Computed values

crystal; symmetry; system; theory; result; experiment
alpha-cobalt; P6₃/mmc, No. 194; +2% [11̄00] uniaxial strain; mBEEF; cell volume per atom 11 Å^3/atom; unstrained Co (P63/mmc): volume = 11.08 Å³/atom (diffraction)
Ca₄Se₅Sr₂Te; C2, No. 5; -; GW (G₀W₀@r²SCAN); calculated smallest valence-to-conduction band gap at the same k-point 4.205 eV; -
vanadium diselenide; R3m, No. 160; at 1 GPa; HSE06+D3(BJ); magnetic moment 0.3 Bohr magnetons per atom; -
Ba-In-Ga compound BaIn₂Ga₂; I4/mmm, No. 139; at 2 GPa; LDA; cell volume per atom 23 Å^3/atom; -
Cu2GaAlSe4; I-4; -; PET-OMat-S (machine-learned potential); cell volume per atom 22 Å^3/atom; -
Ba4CaSe5; R-3m; -; HSE06; lowest optical phonon frequency at Γ (imaginary shown as negative) 40.33 cm^-1; -
Co2PtNiAlSi; I212121; -; PBEsol; DOS within ~0.4 eV of E_F 0.998 states/eV per atom; -
Hf-Zr compound Hf₃Zr; P6̄m2, No. 187; -; PBEsol; cell volume per atom 22 Å^3/atom; -
Ruddlesden-Popper strontium orthotitanate; I4/mmm, No. 139; +2.25% shear, axes [001] and [110]; DSH; calculated bandgap energy 4.7 eV; unstrained Sr2TiO4 (I4/mmm): band gap = 3.5 eV (powder, UV-Vis against BaSO4)
BiGaSeTe; Cm, No. 8; -; HISS; cell volume per atom 29 Å^3/atom; -
Cu-In-Sn-Bi compound CuIn₂SnBi; P3m1, No. 156; -; SG4; cell volume per atom 25 Å^3/atom; -
Sc₂MnRu₃Si₄ (scandium manganese ruthenium silicide); C222, No. 21; -; r2SCAN; mean nearest-neighbour (NN) distance of ruthenium for a coordination number of 4 2.345 Å; -